SevenNet-0+D3(BJ) (machine-learned potential) gives InCd2SbO6 (R3) a volume of 12.9 A^3/atom.
LDA gives C7H5IO2 (P21) (at p = 4.5 GPa) an orientationally averaged effective hole mass (harmonic average) of 1.178 m₀.
PBEsol+DMFT predicts that MnCd4Se4Te (I-4) has a maximum dynamically screened moment of a d shell in the paramagnetic state of 4.830 μ_B and a largest instantaneous d-shell magnetic moment of 4.848 μ_B.
r2SCAN+rVV10 gives C4Cl4S3 (P-1) ((001) biaxial strain, ε = +0.75%) a volume of 20.6 A^3/atom. Experiment gives unstrained C4Cl4S3 (P-1) a volume of 21.18 Å³/atom (180 K, diffraction).
PBEsol+DMFT predicts that PtRuTa2 (Cmmm) (uniaxial [001] strain of -0.8%) has a maximum dynamically screened moment of a d shell in the paramagnetic state of 0.000 μ_B, a largest instantaneous d-shell magnetic moment of 1.486 μ_B and a m*/m_band of 1.026.
SevenNet-0 (machine-learned potential) predicts that NiMo4 (Fmmm) has a Hill shear modulus of 29.60 GPa, an isotropic Young's modulus in the Voigt–Reuss–Hill (VRH) scheme of 85.23 GPa, a ν (Hill average) of 0.440, a longitudinal sound velocity v_l (polycrystalline) of 5.298 km s⁻¹, an aggregate shear-wave velocity V_S of 1.739 km s⁻¹ and a Θ_D (elastic) of 238.9 K.
TPSS predicts that BaTiS3 (Pm-3m) has a density of states within about 0.2 eV of the Fermi energy of 0.211 states/eV per atom.
MACE-MPA-0 (machine-learned potential) gives AlAgPtRu (F-43m) a softest optical mode frequency at q = 0 (negative if unstable) of 93.62 cm-1.
r²SCAN gives RhV7 (I4/mmm) (-3% equibiaxial strain in (001), other strain components zero) a half-trace of the in-plane stress tensor (compression negative) of -17.07 GPa.
PET-OMat-S (machine-learned potential) predicts that Tl2SbBi (R3m) has a volume of 41.1 A^3/atom.
SOGGA predicts that MnTaVGe (F-43m) (in the unit cell of VCrMnGe) has a calculated electronic band gap of 0.00 eV.
MACE-MPA-0 (machine-learned potential) gives D019 Ir3W (P63/mmc) ((11-20) biaxial strain, ε = +1.6%) a total energy per atom referenced to zero strain of 18.79 meV atom⁻¹ and a half-trace of the in-plane stress tensor (compression negative) of 12.47 GPa.